DFT results

[PBEsol] rhombohedral Ca4ZnS5 (No. 166): volume = 21.0 Å³/atom
[SevenNet-l3i5 (machine-learned potential)] tetragonal CaPtN (No. 131): volume = 16.9 Å³/atom
[HSE06] orthorhombic MgSiN2 (Pna21): volume = 10.6 Å³/atom
[SevenNet-0 (machine-learned potential)] tetragonal Pd5Au2Cu (No. 139), +1.5% axial strain in the [100] direction: volume = 15.7 Å³/atom
[LDA] rhombohedral CaSnC2O6 (No. 148): volume = 12.5 Å³/atom
[r2SCAN+D3(BJ)] monoclinic C7H4NiO2S7 (No. 15), at 4 GPa: volume = 12.6 Å³/atom [experimental value: C7H4NiO2S7 (C2/c) at ambient pressure: volume 15.38 Å³/atom (diffraction)]
[MACE-MPA-0 (machine-learned potential)] CsRbNaYCl6 (F-43m), -1.6% biaxial strain in the (001) plane: volume = 31.2 Å³/atom
[MS2] Ba2TlPCl2 (P-6m2): volume = 34.7 Å³/atom
[PBEsol] tetragonal FeRhPt (No. 129): volume = 13.4 Å³/atom
[HSE06] rhombohedral Zr3MoC4 (No. 166): volume = 12.1 Å³/atom
[HSE06] monoclinic Mn7Fe2O6 (No. 12) (remark: doubtful: the run may have ended in a false, metastable or unconverged electronic or spin state): volume = 12.3 Å³/atom
[r²SCAN] monoclinic VZr5C6 (No. 12): volume = 12.4 Å³/atom
[PET-MAD-S 1.6 (machine-learned potential)] tetragonal ScHfPb (No. 129): volume = 24.0 Å³/atom
[PBEsol] rhombohedral TiCo2Al2 (No. 160): volume = 13.0 Å³/atom
[HSE06] CdZn3O4 (P-4m2), -1.5% biaxial strain in the (001) plane: volume = 12.9 Å³/atom
[HSE06] Ag3Sn5 (Cm): volume = 24.1 Å³/atom
[r²SCAN] rhombohedral PbSnO3 (No. 148), +1.5% axial strain in the [1-100] direction: volume = 17.1 Å³/atom [experimental value: unstrained PbSnO3 (Fd-3m): volume 15.39 Å³/atom (diffraction)]
[rVV10] phenanthrene (C14H10), at 3 GPa (remark: doubtful: the cell isn't fully relaxed): volume = 8.2 Å³/atom [experimental value: C14H10 (P21) at ambient pressure: volume 10.09 Å³/atom (diffraction)]
[PBEsol] tetragonal ordered Cs0.5Rb0.5Br0.5I0.5 (No. 123), -3% axial strain in the [100] direction: volume = 48.1 Å³/atom
[SOGGA11] tetragonal Mg5Hf3 (No. 139): volume = 23.0 Å³/atom
[r²SCAN] rhombohedral HfZn3Ga3 (No. 166), (0001) in-plane biaxial strain of -0.5%: volume = 17.6 Å³/atom
[SevenNet-0+D3(BJ) (machine-learned potential)] monoclinic C22H12S2 (No. 4), at 6 GPa: volume = 8.1 Å³/atom [experimental value: C22H12S2 (P21) at ambient pressure: volume 10.66 Å³/atom (293 K, diffraction)]
[MS-B86bl] C15 TaV2 (Fd-3m): volume = 14.9 Å³/atom [experimental value: volume 15.29 Å³/atom (diffraction)]
[SevenNet-0 (machine-learned potential)] InNiSb (F-43m): volume = 20.4 Å³/atom